Calculated properties

compound  symmetry  system  expt.  theory  remark  result
FrBrCl3  P1, triclinic  neutral Cl vacancy defect (site 1 of 6), 30-atom cell  -  r²SCAN0  -  calculated width of the largest electronic gap close to EF 3.523 eV; calculated energy separation between the highest filled and lowest empty states 3.523 eV; total spin moment per cell 1 μB; largest local spin magnetic moment μ_spin 0.441 μB
TiTa2C2(1 1 0) surface  C2/c, monoclinic  17.7 Å film  -  vdW-DF2  -  DOS within ~0.2 eV of EF 0.526 states/eV per atom
Cs2Tl3Cl5(1 0 0) surface  C2/m, monoclinic  13.3 Å film  -  HISS  doubtful: it includes the strain energy of another functional's geometry  surface formation energy 0.19 J/m^2
Mg2Zn3CdSe4Te2  Cm  -  -  MACE-MPA-0 (machine-learned potential)  -  K0 44 GPa
ordered Cd0.6Zn0.4Te  I-4m2, tetragonal  neutral Cd vacancy defect (site 1 of 2), 30-atom cell, from the pure elements  -  HSE06  doubtful: it includes the strain energy of another functional's geometry  E_f 3.50 eV
Mn2IrRhCo2Al2  P-4m2, tetragonal  Ru replacing Ir, 1 in 4  -  r2SCAN  -  substitution energy E_sub 0.94 eV
Sc2TaC2  C2/c, monoclinic  -  -  PET-OMat-S (machine-learned potential)  -  Voigt–Reuss–Hill shear modulus 92.22 GPa; Young's modulus (Voigt–Reuss–Hill average) 222.4 GPa; Poisson's ratio (Voigt–Reuss–Hill average) 0.206; longitudinal sound speed in the polycrystalline material 6.132 km s⁻¹; shear sound speed (polycrystalline) 3.732 km s⁻¹; Debye temperature (elastic) 500.0 K
SrMg3Cu  P21/m  neutral Sr vacancy, 60-atom cell  -  r2SCAN  -  mean radial displacement of the defect's first coordination shell (positive outward) -0.045 angstrom; largest displacement of a host atom 0.320 angstrom
inverse Heusler Fe2CoGe  -  -  -  HSE06  -  calculated band gap Eg 0.00 eV
Sr2Cu(1 0 1) surface  I4/mcm, tetragonal  10.3 Å film  -  r²SCAN+D4+SOC  -  DOS within ~0.2 eV of EF 0.826 states/eV per atom
diaspore-type HGaO2(0 1 0) surface  -  7.4 Å film  HGaO2 (Pnma): band gap = 5.27 eV (film)  TASK  -  calculated band gap Eg 4.40 eV
Hf3Co3Ga  Cmcm, orthorhombic  Sn replacing Ga, 1 in 6  -  r2SCAN  -  DOS within ~0.4 eV of EF 0.753 states/eV per atom
ZrRh5Si  P4/mmm, tetragonal  -  -  PBEsol  -  DOS within ~0.4 eV of EF 0.878 states/eV per atom
Hf3Zr3C2N4  P3m1, trigonal  Ge replacing C (next to 6 Zr), 1 in 6  -  HSE06  -  substitution energy E_sub 3.89 eV
Sr2Ag5Al3  C222  Li substituting for Ag (site 4 of 4), 1 in 15  -  HSE03  -  DOS within ~0.4 eV of EF 0.305 states/eV per atom
In3Ga4AlAs8  Amm2  -  -  evGW@r²SCAN  -  calculated width of the largest electronic gap close to EF 1.039 eV; calculated energy separation between the highest filled and lowest empty states 1.039 eV
orthorhombic Cu2GeSe3  -  -  -  r²SCAN+rVV10  -  DOS within ~0.4 eV of EF 0.170 states/eV per atom
rock-salt KBr  Fm-3m, cubic  Na replacing K, 1 in 16  -  OFR2  -  substitution energy E_sub 0.51 eV
MoCoNi2Si5  I-4m2  (100) surface, 3.8 Å film  -  r2SCAN  -  average nearest-neighbor distance 2.278 angstrom; film thickness (nucleus to nucleus) 3.187 angstrom; minimum atomic pair distance r_min 2.232 angstrom
CuAlGe  F-43m, cubic  neutral Cu-on-Al antisite defect, 24-atom cell, from the pure elements  -  MACE-MPA-0 (machine-learned potential)  -  E_f 0.40 eV
SrRuCuO5  C2/c  neutral Sr vacancy, 32-atom cell, from the pure elements  -  optB88-vdW  doubtful: it includes the strain energy of another functional's geometry  E_f 8.01 eV
Mg2Sc2RhAg3  I4/mmm  -  -  PBEsol  -  formation energy -0.40 eV/atom
Na3LiH12Si8O24  P1, triclinic  -  -  PBEsol  doubtful: the cell isn't fully relaxed  directional harmonic mean hole mass ⟨1/mh*⟩⁻¹ 7.330 m0; Voigt–Reuss–Hill shear modulus 27.84 GPa; Young's modulus (Voigt–Reuss–Hill average) 68.83 GPa; maximum zone-centre phonon frequency ω_max of the modelled cell 3485 cm^-1; energy of mixing ΔE_mix (reference states: NaH3Si2O6 and LiH3Si2O6, both in space group Fdd2) 0.261 meV per atom; Poisson's ratio (Voigt–Reuss–Hill average) 0.236
ordered Ta2.5Nb0.5Cd2  Cmmm, orthorhombic  -  -  MS-PBEl  -  DOS within ~0.4 eV of EF 0.533 states/eV per atom